monoclinic VP$_{2}$ (vanadium diphosphide) (C2/m) was studied in r²SCAN+rVV10, where its energy of formation equals -0.69 eV per atom. Within r2SCAN, orthorhombic TlAgSe (Pnma) is found to have an energy of formation of -0.31 eV per atom. Measurements on it find a formation enthalpy of -74.3 kJ/mol, or -0.2567 eV/atom (298 K, EMF). BiCrNd₃Tb₃Te (P6̄, No. 174) (spin-restricted) was studied in r2SCAN, where its energy of formation equals -0.51 eV per atom. monoclinic GeNbO (C2) was studied in r2SCAN, where its energy of formation equals -1.44 eV per atom. Li8Mn3Sn4O15 (Cm) was studied in r²SCAN+U, where its energy of formation equals -2.07 eV per atom. Within r2SCAN, TiMo6Se8 (P-1) is found to have an energy of formation of -0.73 eV per atom. Fe2(SO4)2(OH)2·7H2O (P1) was studied in r²SCAN+U+rVV10, where its energy of formation equals -1.27 eV per atom. Within r2SCAN, GdZrO₄ (P1, no. 1) is found to have an energy of formation of -3.37 eV per atom. BaNiAlSi2 (P42/mmc) was studied in r2SCAN, where its energy of formation equals -0.36 eV per atom. NiZrSnO6 (P21212) was studied in r²SCAN+U+rVV10, where its energy of formation equals -2.10 eV per atom. Ca5TeS4 (R-3m) was studied in r²SCAN+rVV10, where its energy of formation equals -2.34 eV per atom. Within r2SCAN, monoclinic Zn$_{3}$GaN$_{3}$ (P2$_{1}$/m) is found to have an energy of formation of -0.18 eV per atom. Within r²SCAN+rVV10, monoclinic ZnSnS (P2$_{1}$) is found to have an energy of formation of -0.57 eV per atom. monoclinic SrLa$_{2}$MnO$_{6}$ (P2$_{1}$/c) was studied in r²SCAN+U, where its energy of formation equals -3.10 eV per atom. Ruddlesden-Popper Sr2TiO4 (I4/mmm) was studied in PBE0, where its energy of formation equals -3.19 eV per atom. In experiments on Sr2TiO4 (I4/mmm), the formation enthalpy is -3.419 eV/atom (298 K). tetragonal SrYGaTe$_{4}$ (I4/mcm) was studied in r2SCAN, where its energy of formation equals -1.12 eV per atom.